Calculations on cubic Sr₂NiWO₆ with PET-OMat-S (machine-learned potential) yield a volume per atom of 12.8 Å^3/atom. Experimentally, Sr2NiWO6 (I4/m) has a volume of 12.22 Å³/atom (diffraction).
With revPBE+D3(BJ), we obtain for Cs₂PbSnIBr₅ [Pmmm, No. 47] a volume per atom of 41.6 Å^3/atom.
Calculations on La2S3 [Pnma] with PET-OMAD-S (machine-learned potential) yield a volume per atom of 24.7 Å^3/atom. Experimentally, La2S3 (Pnma) has a volume of 25.78 Å³/atom (diffraction).
With SevenNet-0 (machine-learned potential), we obtain for MgSnPb₃Se₃Te₂ [Cm, No. 8] a volume per atom of 30.0 Å^3/atom.
Calculations on alpha-YbH₂ with MACE-MPA-0+D3(BJ) (machine-learned potential) yield a volume per atom of 10.8 Å^3/atom. When YbH2 (Pnma) is measured, the volume is 11.78 Å³/atom (diffraction).
Calculations on Ir₂PdNiGe₄ [Pm, No. 6] with LDA yield a volume per atom of 14.8 Å^3/atom.
Calculations on InGaSeTe [P3m1] with PET-MAD-S 1.6+D3(BJ) (machine-learned potential) yield a volume per atom of 29.8 Å^3/atom.
Calculations on CsYHgSe3 [Cmcm] with MACE-MPA-0 (machine-learned potential) yield a volume per atom of 32.8 Å^3/atom. Measurements on it find a volume of 30.65 Å³/atom (153 K, diffraction).
Calculations on BaSrZrTiO₆ [F4̄3m, No. 216] with PBEsol yield a volume per atom of 13.2 Å^3/atom.
With SevenNet-l3i5 (machine-learned potential), we obtain for Sr2CuO4 [I4/mmm] a volume per atom of 13.6 Å^3/atom.
Calculations on YTi2AlN4 [P-42m] with PBEsol yield a volume per atom of 12.8 Å^3/atom.
With PET-MAD-S 1.6 (machine-learned potential), we obtain for YInAl₂N₄ [R3m, No. 160] a volume per atom of 10.9 Å^3/atom.
With PBE, we obtain for BiGaO₃ [R3c, No. 161] a volume per atom of 12.6 Å^3/atom.
Calculations on NiTiCl₆ [R3, No. 146] with rev-vdW-DF2 yield a volume per atom of 22.1 Å^3/atom.
With PBEsol, we obtain for MnCoNi₂ [F4̄3m, No. 216] a volume per atom of 11.0 Å^3/atom.
Calculations on In₃AlP₄ [Amm2, No. 38] with r2SCAN yield a volume per atom of 24.3 Å^3/atom.
Calculations on α-cristobalite-like CO₂ with LDA yield a volume per atom of 7.3 Å^3/atom. In experiments on CO2 (Pa-3), the volume is 14.82 Å³/atom (150 K, diffraction).
With PBE, we obtain for Co₃Al₂Fe [P3̄m1, No. 164] a volume per atom of 11.6 Å^3/atom.
With PBEsol, we obtain for PtPdGe₂ [Pmn2₁, No. 31] a volume per atom of 16.0 Å^3/atom.
With MACE-MPA-0+D3(BJ) (machine-learned potential), we obtain for wurtzite CdO [P63mc] a volume per atom of 16.6 Å^3/atom. In the lab, CdO (Fm-3m) shows a volume of 12.94 Å³/atom (diffraction).
With PBE, we obtain for Sn₂PbS₂Se [Cmcm, No. 63] a volume per atom of 26.6 Å^3/atom.
With r2SCAN, we obtain for hcp Pd [P6₃/mmc, No. 194] a volume per atom of 15.0 Å^3/atom. Experiment gives Pd (Fm-3m) a volume of 14.75 Å³/atom (diffraction).
With r2SCAN, we obtain for Hf₂ZrC₂N [C2/m, No. 12] a volume per atom of 12.3 Å^3/atom.
With PBE, we obtain for B2 YZn [Pm-3m] a volume per atom of 22.9 Å^3/atom. In the lab, it shows a volume of 22.90 Å³/atom (diffraction).